crystal, symmetry, case, theory, remark, result, lab value
zinc-blende ZnSe, -, -, PBEsol, doubtful, total (electronic + ionic) dielectric constant 10, static permittivity 9.2 (zincblende)
δ-WN, -, "biaxial ε∥ = +2%, (0001) plane", LDA, without LO-TO splitting, highest optical phonon frequency at Γ 481 cm⁻¹, -
fluorite-type CoSi2, -, -, optB88-vdW, -, D(E) averaged from about 0.2 eV below to about 0.2 eV above EF 0.353 states/eV per atom; ⟨vF⟩ 7.371 10⁵ m/s; Hill shear modulus 61.26 GPa; E_Hill 164.1 GPa; C11 225.3 GPa; C12 142.6 GPa, "Young's modulus 160 GPa, C11 225 GPa (single crystal, 298 K, ultrasonic), C12 138 GPa (single crystal, 298 K, ultrasonic)"
NbScO4, Cmmm, "biaxial ε∥ = -2.4%, (010) plane", PBEsol, -, harmonic mean of the directional hole effective masses 2.284 m₀, -
CuPbPF, P4/mmm, in the SnCuPF lattice, LDA, -, D(E) averaged from about 0.2 eV below to about 0.2 eV above EF 0.166 states/eV per atom; ⟨vF⟩ 11.68 10⁵ m/s, -
TiHfN2, P4/mmm, -, vdW-DF, -, V/N 11 Å3/atom, -
AlB3P4, P-43m, "+4.5% uniaxial strain along [111], other dimensions held", PW91, -, harmonic mean of the directional hole effective masses 0.312 m₀, -
Ge11Sn, Cm, -, r2SCAN, -, heat of formation 0.0 eV per atom, -
rutile TiO2, -, -, LDA, -, heat of formation -3.4 eV per atom, "formation enthalpy -225 kcal/mol (rutile, 298 K)"
VCsBr3, P63/mmc, "+3% biaxial strain parallel to (0001), zero out-of-plane strain", PBEsol, -, maximum atom-resolved spin moment 2.487 Bohr magnetons; E_strain 5.171 meV per atom; mean in-plane stress (negative in compression) 0.871 GPa, "unstrained VCsBr3 (P63/mmc): ordered moment 1.87 μB (for V, neutron diffraction)"
Ga2Ni2NbSr, Imm2, at 0.5 GPa, PBE, -, V/N 18 Å3/atom, -
SnHfSi4Ge6, C222, -, r2SCAN, -, calculated bandgap 0.4 eV, -